Simulation summary

| Crystal | Space group | Functional | Result | experiment |
|---|---|---|---|---|
| NbSi4C5 | Imm2 | PBEsol | mean atomic volume 11.0 Å^3/atom | - |
| SrMg2Sb2 | I4/mmm | SCAN | mean atomic volume 29.2 Å^3/atom | SrMg2Sb2 (P-3m1): volume = 29.96 Å³/atom (diffraction) |
| strontium palladium bismuth oxide SrPdBi<sub>2</sub>O<sub>6</sub> | R3 | PBEsol | electron band mass 1.13 mₑ | - |
| Ca-Ag-Ga-Al compound CaAgGaAl<sub>2</sub> | I4mm | HSE06 | mean atomic volume 20.2 Å^3/atom | - |